Simulation summary

r2SCAN predicts that Ba3AsPO8 (space group #160) (+1.5% uniaxial strain along [0001]) has a m_h* (harmonic average over directions) of 2.785 mₑ, a strain energy of 1.122 meV/atom and a uniaxial stress (tension positive) of 1.761 GPa.
MACE-MPA-0 (machine-learned potential) gives Fe3CoMnNi (space group #99) a minimum optical phonon frequency ω_min at the Γ point (imaginary modes negative) of 94.34 cm^-1.
MACE-MPA-0 (machine-learned potential) gives SnSi11 (space group Cm) (remark: without LO-TO splitting) a top zone-centre optical mode of 428 cm^-1.
rev-vdW-DF2 predicts that SnGe3SSe3 (space group #6) (+1.2% uniaxial strain along [010]) has a strain energy of 0.531 meV/atom and a uniaxial stress (tension positive) of 0.615 GPa.
PBEsol predicts that Cu2GaAlO4 (space group #164) has a minimum optical phonon frequency ω_min at the Γ point (imaginary modes negative) of 61.22 cm^-1, a relative permittivity ε_r (electronic contribution, averaged over directions) of 5.787, an isotropically averaged refractive index n(λ → ∞) of 2.406 and a linear birefringence (e-ray index minus o-ray index) of -0.319.
PBEsol gives Au2GeO2 (space group #15) an average Au-site bond length (2 nearest neighbors) of 2.077 Å.
MACE-MPA-0 (machine-learned potential) gives layered Li2MnO3 (space group #12) (+3% biaxial strain in the (001) plane) a cell volume per atom of 9.1 Å³ per atom. Measurements on unstrained Li2MnO3 (C2/m) find a volume of 8.24 Å³/atom (diffraction).
PBE predicts that ScLuO3 (space group #164) (remark: doubtful: it includes the strain energy of another functional's geometry) has a ΔH_f of -3.37 eV per atom.
LDA gives a sheet of P2Te2Se an electron affinity of 4.06 eV.
PBEsol gives V2NbN3 (space group #164) (on the lattice of Ti2NbN3) an average nearest-neighbour interatomic distance of 2.114 Å and an average V-site bond length (6 nearest neighbors) of 2.096 Å.
PBEsol predicts that LiHgSnSb2 (space group #115) has a DOS near E_F (about ±0.2 eV) of 0.300 states/eV per atom.
PBE gives C54 TiSi2 (space group Fddd) (+1% uniaxial strain along [001]) a length of lattice vector a of 4.795 Å, a lattice constant b of 8.264 Å, a unit cell dimension c of 8.643 Å, a ρ of 4.036 g/cm³, an average nearest-neighbour interatomic distance of 2.557 Å and a shortest Si nearest-neighbour distance of 2.549 Å. In experiments on TiSi2 (Fddd), a = 4.8, b = 8.268, c = 8.552 Å (diffraction, on the paper's own axes). In experiments on unstrained TiSi2 (Fddd), the density is 4 g/cm³ (300 K).
PBE gives Y2ScInN4 (space group #119) a cell volume per atom of 13.6 Å³ per atom.
PBEsol gives CsKBrI (space group #99) a length of lattice vector a of 4.998 Å, a unit cell dimension c of 7.470 Å, a ρ of 3.371 g/cm³, an average nearest-neighbour interatomic distance of 3.415 Å, a shortest Cs nearest-neighbour distance of 3.542 Å and a maximum first-shell bond length around cesium of 3.747 Å.
WC gives Sc3InN4 (space group R-3m) (+2.4% uniaxial strain along [0001]) a theoretical E_g of 0.53 eV.
MACE-MPA-0 (machine-learned potential) gives InCuGa2O4 (space group P-6m2) a K_0 of 126 GPa.
PBE gives Nb10Cr3Si (space group #194) a ΔH_f of 0.08 eV per atom.
PBEsol gives cristobalite-like BPO4 (+1.6% biaxial strain in the (001) plane) a length of lattice vector a of 4.455 Å, a unit cell dimension c of 6.617 Å, a ρ of 2.675 g/cm³, an average nearest-neighbour interatomic distance of 1.479 Å, a shortest B nearest-neighbour distance of 1.467 Å and a maximum first-shell bond length around boron of 1.467 Å. As measured, BPO4 (tetragonal, I-4) has a density of 2.804 g/cm³ (X-ray density, grown by chemical transport). As measured, unstrained BPO4 (I-4) has a = 4.345, c = 6.641 Å (powder, 295 K, X-ray diffraction).
AM05 gives Heusler VCo2Si a net spin moment of 0.58 Bohr magnetons per atom.
PBE predicts that wurtzite BP (space group P63mc) (-3% uniaxial strain along [11-20]) has a strain energy of 13.89 meV/atom and a uniaxial stress (tension positive) of -12.81 GPa.
rev-vdW-DF2 gives ordered SnS1.5Se0.5 (space group #156) a cell volume per atom of 24.0 Å³ per atom.
PBEsol predicts that Cu4SiP10 (space group #160) has a ΔH_f of -0.11 eV per atom.
LDA gives NaCuO (space group #123) a theoretical direct band gap of 1.316 eV.
r²SCAN+rVV10 predicts that Sc4GeTe7 (space group #164) has a m_h* (harmonic average over directions) of 0.403 mₑ.
PBEsol gives PtRh2Ni3Al6 (space group #25) a cell volume per atom of 12.7 Å³ per atom.
GFN1-xTB (tight binding) gives ordered Ge0.2Sn0.8 (space group #166) (+2.4% uniaxial strain along [010]) a strain energy of 2.894 meV/atom and a uniaxial stress (tension positive) of 1.129 GPa.
LDA predicts that SrGeCl4 (space group #129) (on the lattice of BaGeCl4) has a theoretical E_g of 2.89 eV.
MACE-MPA-0 (machine-learned potential) predicts that Ge4N4OS (space group #8) (-3% biaxial strain in the (001) plane, other dimensions held) has a strain energy of 18.03 meV/atom and a half-trace of the in-plane stress tensor (compression negative) of -6.999 GPa.
LDA predicts that Ti5NbO10 (space group #38) has a DOS near E_F (about ±0.4 eV) of 0.557 states/eV per atom.
r2SCAN predicts that HfMoN2 (space group #164) has a DOS near E_F (about ±0.2 eV) of 0.281 states/eV per atom and a mean Fermi velocity ⟨v_F⟩ of 4.031 10⁵ m/s.
PET-OMAD-S (machine-learned potential) gives In3GaSe4 (space group I422) (remark: without LO-TO splitting) a top zone-centre optical mode of 232 cm^-1.
PBEsol predicts that CoNiSi4 (space group #12) (+0.75% biaxial strain in the (001) plane) has a cell volume per atom of 12.7 Å³ per atom.